Simulation summary

Q: What does WC give for rock-salt gallium(III) nitride [Fm3̄m]?
A: The Poisson's ratio (Hill average) is 0.222, the longitudinal speed of sound in a polycrystal is 8.138 km/s, the transverse speed of sound in a polycrystal is 4.867 km/s and the elastic Debye temperature is 755.2 K.
As measured, GaN (P63mc) has a Poisson's ratio of 0.18 (single crystal, 298 K), a longitudinal speed of sound of 7.8 km/s (from the single-crystal elastic constants), a transverse speed of sound of 4.44 km/s (from the single-crystal elastic constants) and a Debye temperature of 600 K (298 K).

Task: estimate the PBE result for rock-salt titanium monocarbide (lattice parameters set to TiN values).
Answer: Poisson's ratio (Hill average) 0.232, longitudinal speed of sound in a polycrystal 10.68 km/s, transverse speed of sound in a polycrystal 6.307 km/s and elastic Debye temperature 979.6 K
In the lab, unstrained TiC (Fm-3m) shows a Poisson's ratio of 0.19, a longitudinal speed of sound of 10.03 km/s (298 K), a transverse speed of sound of 6.1 km/s (ceramic, 96% dense, pulse-echo ultrasonic) and a Debye temperature of 935 K (300 K).

Q: What does LDA give for cubic Sc₃BTl [Pm3̄m]?
A: The Poisson's ratio (Hill average) is 0.224, the longitudinal speed of sound in a polycrystal is 5.201 km/s, the transverse speed of sound in a polycrystal is 3.101 km/s and the elastic Debye temperature is 381.6 K.

Q: What does PBE give for vacancy-ordered double perovskite cesium tin(IV) chloride?
A: The Poisson's ratio (Hill average) is 0.279, the longitudinal speed of sound in a polycrystal is 2.138 km/s, the transverse speed of sound in a polycrystal is 1.183 km/s and the elastic Debye temperature is 120.7 K.

Task: estimate the PBEsol result for cubic Pd₂Ba [Fd3̄m] (lattice parameters set to CaPd₂ values).
Answer: Poisson's ratio (Hill average) 0.352, longitudinal speed of sound in a polycrystal 4.596 km/s, transverse speed of sound in a polycrystal 2.194 km/s and elastic Debye temperature 278.6 K

Task: estimate the PBE result for cubic Cd₃Pd [Pm3̄m].
Answer: Poisson's ratio (Hill average) 0.370, longitudinal speed of sound in a polycrystal 3.439 km/s, transverse speed of sound in a polycrystal 1.561 km/s and elastic Debye temperature 195.9 K

Q: What does PBEsol give for cubic SnTiO3 [Pm-3m]?
A: The Poisson's ratio (Hill average) is 0.292, the longitudinal speed of sound in a polycrystal is 7.259 km/s, the transverse speed of sound in a polycrystal is 3.938 km/s and the elastic Debye temperature is 573.5 K.

Task: estimate the PBEsol result for cubic Ga₃Y [Pm3̄m].
Answer: Poisson's ratio (Hill average) 0.255, longitudinal speed of sound in a polycrystal 4.540 km/s, transverse speed of sound in a polycrystal 2.602 km/s and elastic Debye temperature 324.6 K

Q: What does PBE give for cubic chromium metal (Cr) [Im3̄m]?
A: The Poisson's ratio (Hill average) is 0.294, the longitudinal speed of sound in a polycrystal is 7.639 km/s, the transverse speed of sound in a polycrystal is 4.126 km/s and the elastic Debye temperature is 606.1 K.
In experiments on it, the Poisson's ratio is 0.21 (isotropic), the longitudinal speed of sound is 6608 m/s, or 6.608 km/s (293 K), the transverse speed of sound is 3980 m/s (A2 (bcc), 323 K) and the Debye temperature is 630 K (calorimetric, low-temperature limit).

Q: What does PBEsol give for α-sodium hydroxide [Cmcm] (remark: doubtful)?
A: The Poisson's ratio (Hill average) is 0.292, the longitudinal speed of sound in a polycrystal is 4.821 km/s, the transverse speed of sound in a polycrystal is 2.614 km/s and the elastic Debye temperature is 396.8 K.

Q: What does PBEsol give for rock-salt yttrium antimonide [Fm3̄m] (lattice parameters set to YBi values)?
A: The Poisson's ratio (Hill average) is 0.236, the longitudinal speed of sound in a polycrystal is 4.069 km/s, the transverse speed of sound in a polycrystal is 2.392 km/s and the elastic Debye temperature is 253.1 K.

Task: estimate the LDA result for diamond cubic Si [Fd-3m].
Answer: Poisson's ratio (Hill average) 0.231, Vickers hardness (empirical estimate) 9.500 GPa, longitudinal speed of sound in a polycrystal 8.742 km/s, transverse speed of sound in a polycrystal 5.172 km/s and elastic Debye temperature 630.2 K
When it is measured, the Poisson's ratio is 0.28 (diamond cubic, 300 K, (100) orientation), the microindentation hardness is 1150 kgf/mm², the longitudinal speed of sound is 9.04 km/s, the transverse speed of sound is 5.34 km/s and the Debye temperature is 640 K.